Simulation summary

Compound	Space group	System	observed	Functional	Remark	Result
SnGe11	P-4m2	point defect P(Ge) (site 1 of 6), 1 in every 44 substituted	-	optB88-vdW	doubtful: it includes the strain energy of another functional's geometry	ΔE_sub 0.22 eV
ZnN4H8Cl2	C2/m	S substituting for Cl, 1 in 6	-	RS-DDH	-	calculated highest occupied to lowest unoccupied eigenvalue gap 3.454 eV; cell spin magnetic moment 1 μB; largest local magnetic moment (spin contribution) 0.668 μB
Ga2Al3As4Sb	Imm2	(010) slab, film thickness 4.1 Å	-	HSE	-	calculated direct gap E_g,dir 1.883 eV
orthorhombic dicadmium stannate	-	-	-	GGA-PBEsol	-	heat of formation -1.39 eV atom⁻¹
FeRh2Sn	I4/mmm	-	a = 4.15, c = 6.91 Å	r²SCAN	-	lattice constant a 4.134 Å; cell parameter along the c axis 6.993 Å; mass per unit volume 10.57 g/cm^3; mean distance to the closest neighbouring atom 2.707 Å; shortest interatomic contact 2.707 Å
SnSiGe2	Imm2	(110) slab, 11.8 Å thick hydrogen-passivated film	-	HSE	-	calculated direct gap E_g,dir 1.775 eV
γ-gallium monoselenide	R3m	point defect B(Ga) (site 2 of 2), 1 in every 14 substituted	undoped GaSe (R3m): band gap = 2.0 eV	HSE06+D3	-	calculated largest eigenvalue gap in the neighborhood of the Fermi level 2.012 eV; calculated highest occupied to lowest unoccupied eigenvalue gap 2.012 eV
CdAlAsSe	R3m	(11-20) slab, film thickness 6.2 Å	-	PET-OMAD-S (machine-learned potential)	-	surface energy per unit area 0.55 J/m2
MgZrRh	P4/nmm	point defect In(Mg), 1 in every 18 substituted	-	r²SCAN	-	ΔE_sub -0.22 eV
CsRbBr2F2	I4mm	-	-	GGA-PBEsol	-	c33 59.16 GPa; c44 4.11 GPa; isotropic Poisson ratio (VRH) 0.332; aggregate compressional wave velocity V_P 2.727 km s⁻¹; S-wave velocity of the polycrystalline material 1.367 km s⁻¹; Debye temperature from elastic constants 149.9 K
Ba3Al2Sn2	Immm	(100) slab, film thickness 9.1 Å	-	HSE	-	electron work function 2.88 eV
CaZn2GaAl	I-4m2	point defect In(Zn), 1 in every 10 substituted	-	HSE	-	N(E) within ~0.4 eV of E_F 0.259 states/eV per atom